With PET-OMAD-S (machine-learned potential), we obtain for ScInN2 [Pmmm] a bulk modulus K of 183 GPa. With SevenNet-l3i5 (machine-learned potential), we obtain for LuPt [Cmcm] (on the lattice of YPt) a lowest zone-centre optic mode frequency (negative when imaginary) of 54.07 cm^-1. With DFT (r2SCAN), we obtain for Sr2Au2ZnSi5 [Amm2] (+0.5% uniaxial strain along [100]) a D(E) averaged from about 0.2 eV below to about 0.2 eV above EF of 0.347 states/eV per atom, a total energy per atom referenced to zero strain of 0.062 meV atom⁻¹ and a stress along the uniaxial loading direction (positive for tension) of 0.352 GPa. With RPA@r2SCAN, we obtain for VSi [Pnma] a formation energy per atom of -0.35 eV/atom. Calculations on V4Rh4Ga2BiSb [I-4] with r2SCAN+rVV10 yield a volume per atom of 17.2 Å^3/atom. Calculations on Y3Zn2Ga [P4/mmm] with DFT-LDA (remark: without LO-TO splitting) yield an ω_max(Γ) of 160 cm^-1. With HISS, we obtain for SrSiAs2 [I-42d] a calculated energy band gap of 1.77 eV. With HISS, we obtain for TiCoIrSn [I-4m2] (remark: without LO-TO splitting) an ω_max(Γ) of 285 cm^-1. Calculations on YAgSe2 [P2/m] with DFT (PBEsol) yield a formation energy per atom of -1.20 eV/atom. With DFT (r2SCAN), we obtain for BaAs2 [P21/m] a D(E) averaged from about 0.2 eV below to about 0.2 eV above EF of 0.187 states/eV per atom. With DFT (PBEsol), we obtain for Si2ClF5 [I4mm] (remark: doubtful) a volume per atom of 20.9 Å^3/atom. With DFT-LDA, we obtain for Al5P3Se3 [Pmm2] a formation energy per atom of -0.70 eV/atom. Calculations on ordered Hg0.6Zn0.4Te [I-4m2] (+2.4% uniaxial deformation along [001], cell otherwise fixed) with DFT (r2SCAN) yield an average nearest-neighbour interatomic distance of 2.757 Å, a shortest center-to-vertex distance in the Te coordination polyhedron of 2.695 Å and a longest Te–X distance (X = first-shell neighbor) of 2.857 Å. Calculations on ordered Ga0.4Al0.6P0.6As0.4 [Imm2] (under an applied pressure of 1 GPa) with DFT (PBEsol) (remark: without LO-TO splitting) yield an ω_max(Γ) of 434 cm^-1. With DFT (r2SCAN), we obtain for Pd2InAl [P4/mmm] a ρλ along the c-axis of 11.52 10⁻¹⁶ Ω m². Calculations on CaS [P6_3/mmc] (uniaxial strain ε = -1% along [11-20]) with MACE-MPA-0 (machine-learned potential) yield a volume per atom of 23.6 Å^3/atom. When unstrained CaS (Fm-3m) is measured, the volume is 23.03 Å³/atom (diffraction). With hybrid DFT (HSE06), we obtain for ZnGa2SnAs4 [I-42m] an electron effective mass m* of 0.05 m_0. With hybrid DFT (HSE06), we obtain for ZnSc2InN [P4/mmm] (fixed MgSc2InN cell) a calculated energy band gap of 0.00 eV. Calculations on magnesite (MgCO3) with DFT (r2SCAN) yield a bulk modulus K of 120 GPa. In experiments on MgCO3 (R-3c), the bulk modulus is 103 GPa (magnesite). With hybrid DFT (HSE06), we obtain for BaPb2Te3 [Immm] an ω_max(Γ) of the simulation cell of 135.7 cm^-1. With HSE12s, we obtain for VNi2Si2 [I4/mmm] (remark: doubtful; without LO-TO splitting) an ω_max(Γ) of 570 cm^-1. Calculations on Mg2NbO3 [Immm] (fixed Mg2VO3 cell) with LAK yield a D(E) averaged from about 0.4 eV below to about 0.4 eV above EF of 0.328 states/eV per atom. Calculations on W2Mo2Te3S3Se2 [Pm] with r2SCAN+rVV10 yield an electron effective mass m* of 0.68 m_0. Calculations on Si4C3Ge [P-43m] (under an applied pressure of 1.5 GPa) with LAK yield a volume per atom of 12.8 Å^3/atom.